First-principles data

scandium bismuthide [Pm-3m, no. 221]
functional: rMS-RPBEl
formation energy from the elements: -0.49 eV/atom

PuAl3 [Pm-3m, no. 221]
functional: r²SCAN+SOC
remark: not the ground state; doubtful
density of states within about 0.2 eV of the Fermi energy: 1.221 states/eV per atom
maximum atom-resolved spin moment: 4.775 μ_B

In3GaAs3P [P4/mmm], -1.2% biaxial strain in the (001) plane
functional: r²SCAN
volume per atom: 21.1 A^3/atom

Al5PtPd2 [I4/mmm], on the lattice of Al5PtNi2
functional: r²SCAN
C33: 292.5 GPa
C44: 113.9 GPa
VRH Poisson's ratio: 0.323
longitudinal wave velocity of the polycrystalline aggregate: 6.502 km/s
transverse acoustic velocity vT in polycrystalline form: 3.322 km/s
elastic-constant Debye temperature TD: 468.2 K

Pd2Pb3 [P63/mmc]
functional: PET-OMAD-S (machine-learned potential)
GH: 16.91 GPa
E_VRH: 47.13 GPa
C11: 88.21 GPa
C12: 64.05 GPa
C13: 65.93 GPa
C33: 98.59 GPa

Mn3Ge [Pm-3m, no. 221]
functional: TM
density of states within about 0.2 eV of the Fermi energy: 1.027 states/eV per atom
average band velocity magnitude at EF: 2.088 10⁵ m/s
spin polarization P close to the Fermi level: 47.73 %
maximum atom-resolved spin moment: 1.782 μ_B
expt.: Mn3Ge (D0_19, P63/mmc): ordered moment = 2.4 μB (for Mn, 77 K, composition Mn3.4Ge)

LiScPdGe [P4_222, no. 93]
functional: LDA
remark: doubtful: it includes the strain energy of another functional's geometry
ΔE relative to the F-43m configuration: 321.4 meV per atom

SiGe [P-6m2], -1.5% biaxial strain in the (10-10) plane
functional: HSE06
remark: without LO-TO splitting
highest-frequency Γ mode without LO–TO splitting: 491 cm⁻¹
expt.: Si0.5Ge0.5 (diamond-type random alloy, Fd-3m): highest zone-centre phonon = 490 cm⁻¹ (film, 300 K, Raman scattering)

PbBiPO6 [P312, no. 149]
functional: r²SCAN
hole effective mass mh* harmonically averaged over directions: 0.729 mₑ
GH: 43.33 GPa
E_VRH: 115.3 GPa
C11: 235.4 GPa
C12: 138.7 GPa

BaLaS2Br [P4/nmm, no. 129]
functional: PBEsol+D3(BJ)
density of states within about 0.2 eV of the Fermi energy: 0.195 states/eV per atom

SrAl2SnO6 [P-3m1, no. 164]
functional: vdW-DF3-opt2
me*: 0.37 mₑ

HgCoC4N4Se4 [I-4, no. 82], -1.6% equibiaxial strain in (001)
functional: PBEsol
remark: doubtful: it relaxed to a cell whose proportions differ from the given one's by over 8%
volume per atom: 21.4 A^3/atom
expt.: unstrained HgCoC4N4Se4 (I-4): volume = 21.00 Å³/atom (213 K, diffraction)

Ti3Co13 [P-6m2], at 8 GPa
functional: PBEsol
density of states within about 0.4 eV of the Fermi energy: 1.158 states/eV per atom
spin polarization P close to the Fermi level: -30.88 %
maximum atom-resolved spin moment: 1.467 μ_B

Ni3Ti-type TiPt3, +2.25% shear deformation between [0001] and [11-20]
functional: PET-OMat-S (machine-learned potential)
E_strained − E_unstrained: 2.062 meV per atom
σ_shear: 1.922 GPa

V3RhPt4 [Amm2, no. 38], 8 GPa
functional: OFR2
density of states within about 0.2 eV of the Fermi energy: 0.990 states/eV per atom

SbAsTe3 [P1]
functional: r²SCAN
volume per atom: 33.6 A^3/atom

Au5CoNi2 [I4/mmm, no. 139], using the Ir5CoNi2 cell parameters
functional: PBEsol+DMFT
theoretical band gap: 0.00 eV

C6H9N3Te2 [P2_1, no. 4]
functional: rVV10
lowest ω_opt(Γ) (< 0 if imaginary): 28.37 cm⁻¹

SrPtIn [Pnma]
functional: r²SCAN
density of states within about 0.4 eV of the Fermi energy: 0.494 states/eV per atom

Sc4IrAu2Zn [R-3m, no. 166], using the Sc4IrCu2Zn cell parameters
functional: HSE06
theoretical band gap: 0.00 eV

Au3BiTe4 [I4/mmm, no. 139]
functional: PBEsol
remark: doubtful
density of states within about 0.2 eV of the Fermi energy: 0.536 states/eV per atom

V2FeIr3 [Cmmm]
functional: PBEsol
lowest ω_opt(Γ) (< 0 if imaginary): 68.57 cm⁻¹

ScAlBr6 [Fm-3m, no. 225]
functional: DD-r²SCANH
theoretical band gap: 3.40 eV

ordered Ga0.2Al0.8N [I4/m, no. 87], uniaxial strain ε = -1.5% along [100]
functional: HSE06
theoretical Eg^dir: 5.329 eV
hole effective mass mh* harmonically averaged over directions: 0.588 mₑ
E_strained − E_unstrained: 2.284 meV per atom
uniaxial stress (tension positive): -6.358 GPa